Rb2Pb2H5Br (P4/mmm) was studied in DFT-PBE, where its average volume per atom equals 24.4 Å^3/atom.
K3ClI2 (P-3m1, no. 164) (+1.2% biaxial strain in the (11-20) plane) was studied in MACE-MPA-0 (machine-learned potential), where its average volume per atom equals 41.7 Å^3/atom.
Within SevenNet-0 (machine-learned potential), Nb4O5S5 (P-1) is found to have an average volume per atom of 22.9 Å^3/atom.
Na2TeO (P31m, no. 157) was studied in MACE-MPA-0 (machine-learned potential), where its average volume per atom equals 23.4 Å^3/atom.
Within DFT (r2SCAN), MgHgO2 (P3m1, no. 156) is found to have an average volume per atom of 14.4 Å^3/atom.
NbWAl6 (P4/mmm, no. 123) (at 8 GPa) was studied in PET-OMat-S (machine-learned potential), where its average volume per atom equals 14.8 Å^3/atom.
Gd6Cu7Zn16 (I-42m, no. 121) was studied in PBE+U, where its average volume per atom equals 17.3 Å^3/atom.
Within MACE-MPA-0+D3(BJ) (machine-learned potential), ScGaO3 (R3c, no. 161) is found to have an average volume per atom of 10.7 Å^3/atom.
Within DFT (LDA), SnMgO2 (P4mm, no. 99) (at 2 GPa) is found to have an average volume per atom of 15.3 Å^3/atom.
Within DFT (LDA), VPt2Si3 (Pmc21, no. 26) is found to have an average volume per atom of 13.9 Å^3/atom.
Within DFT-PBEsol, GeSi5C6 (P3m1, no. 156) is found to have an average volume per atom of 10.7 Å^3/atom.
SiS2-type BeCl2 was studied in r²SCAN+D3(BJ), where its average volume per atom equals 21.6 Å^3/atom. Experimentally, BeCl2 (Ibam) has a volume of 22.58 Å³/atom (diffraction).